Calculated properties

Task: estimate the revPBE result for MnSe [P6_3/mmc, hexagonal] (at 8 gigapascals) (remark: not the ground state; doubtful).
Answer: atomic volume 17.6 Å³/atom
When MnSe (P63mc) at ambient pressure is measured, the volume is 24.70 Å³/atom (diffraction).

Task: estimate the PET-OMat-S (machine-learned potential) result for VCr2O6 [Cmmm, orthorhombic].
Answer: atomic volume 10.2 Å³/atom

Q: What does r2SCAN meta-GGA give for InGaAsSb [Pmm2] (+1.5% biaxial strain in the (010) plane)?
A: The atomic volume is 29.3 Å³/atom.

Q: What does r2SCAN+D3(BJ) give for AgCuIn4 [I422] (+2% uniaxial strain along [001])?
A: The atomic volume is 20.6 Å³/atom.

Task: estimate the DFT (PBE) result for cubic GeTe [Fm-3m].
Answer: atomic volume 27.9 Å³/atom
Experiment gives it a volume of 27.27 Å³/atom (diffraction).

Task: estimate the DFT (PBEsol) result for Ga4SbAs3 [P-43m] (+3% uniaxial strain along [110]).
Answer: atomic volume 24.5 Å³/atom

Task: estimate the r2SCAN meta-GGA result for HfZrCrN3 [P3m1, trigonal].
Answer: atomic volume 10.8 Å³/atom

Q: What does DFT-LDA give for CdSnMgO3 [Pmm2, orthorhombic] (at 12 gigapascals)?
A: The atomic volume is 11.8 Å³/atom.

Task: estimate the PET-OMat-S (machine-learned potential) result for NbO2 [I4_1/amd, tetragonal].
Answer: atomic volume 12.4 Å³/atom
Measurements on NbO2 (I41/a) find a volume of 11.72 Å³/atom (diffraction).

Q: What does DFT (PBEsol) give for Zn2SSe [P-4m2]?
A: The atomic volume is 20.7 Å³/atom.

Task: estimate the rev-vdW-DF2 result for Ge4SSe3 [Pmm2] (at 6 GPa).
Answer: atomic volume 19.7 Å³/atom

Task: estimate the AM05 result for Ag3Cu3Sn2 [Pmm2] (at 2.5 GPa).
Answer: atomic volume 16.0 Å³/atom

Task: estimate the DFT (PBEsol) result for Cd2CuO3 [Immm, orthorhombic].
Answer: atomic volume 12.0 Å³/atom

Q: What does r2SCAN+rVV10 give for 1T-TaS2 [P-3m1, trigonal] (at 8 gigapascals)?
A: The atomic volume is 17.3 Å³/atom.
Experiment gives TaS2 (Fmm2) at ambient pressure a volume of 35.06 Å³/atom (diffraction).

Task: estimate the DFT (PBEsol) result for MnPdF4 [Cmmm, orthorhombic] (spin-paired calculation).
Answer: atomic volume 12.8 Å³/atom

Q: What does RPBE give for ScInAl2O6 [R3, rhombohedral] (+2% (11-20) biaxial strain)?
A: The atomic volume is 10.8 Å³/atom.